Simulation summary

formula  symmetry  case  theory  result  experiment
trigonal V2ScK3O8  P-3m1  -  GGA-PBEsol  cell volume per atom 15.1 A^3/atom  volume = 15.36 Å³/atom (293 K, diffraction)
tetragonal HgK2GeTe4 (1 0 0)  I-42m  -  r2SCAN meta-GGA  IP 5.40 eV  -
orthorhombic CaZrO3  Pnma  -  r2SCAN+rVV10  crystal density 4.65 g/cm3; energy above the lowest-energy combination of other phases -20 meV atom⁻¹; cohesive energy per atom 7.00 eV per atom  density = 4.621 g/cm³ (perovskite type, X-ray cell volume)
monoclinic Nb2Te2Se  P21/m  -  anisotropic Eliashberg theory in PBEsol, with spin-orbit coupling  Tc within anisotropic Migdal-Eliashberg theory (SOC included) 2.0 K  -
triclinic Bi2Ir  P-1  -  r2SCAN+D4  crystal density 13.00 g/cm3; energy above the lowest-energy combination of other phases 48 meV atom⁻¹; electronic DOS g(EF) 0.16 per eV per atom  -
tetragonal Sn2InBr5 (0 0 1)  I4/mcm  -  r2SCAN+rVV10  surface energy γ 0.19 J/m^2  -
tetragonal CuAg2SbTe4  I-42m  -  r2SCAN meta-GGA  net magnetization 0.00 Bohr magnetons per atom  -
tetragonal Al3CuAs2Se2  P-4m2  -  Boltzmann equation in r2SCAN  r2SCAN coherence fraction κC/(κP + κC) at room temperature 0.77 %; κph anisotropy ratio (max/min, 300 K, r2SCAN-BTE) 2.12; minimum principal component of κph(300 K) from the BTE at the r²SCAN level 5.92 W m-1 K-1; mean relative phonon linewidth at room temperature (r2SCAN) 1.1 %; isotropic average of the lattice thermal conductivity tensor at room temperature (Boltzmann transport, r2SCAN meta-GGA) 10.35 W m-1 K-1  -
tetragonal Zn2CdMgS4  I-42m  -  a fit to the RPA's screening (on r2SCAN's bands)  range-separation parameter μ 1.24 Å⁻¹  -
NiMnO2F2  P2/c  (010) surface  r2SCAN+U  IP 6.77 eV  -
mu-phase Fe6Ta7  -  -  r2SCAN meta-GGA  calculated band gap 0.00 eV  -
orthorhombic CBTSe  Ama2  -  r2SCAN meta-GGA  cell volume per atom 26.7 A^3/atom  volume = 26.37 Å³/atom (298 K, diffraction)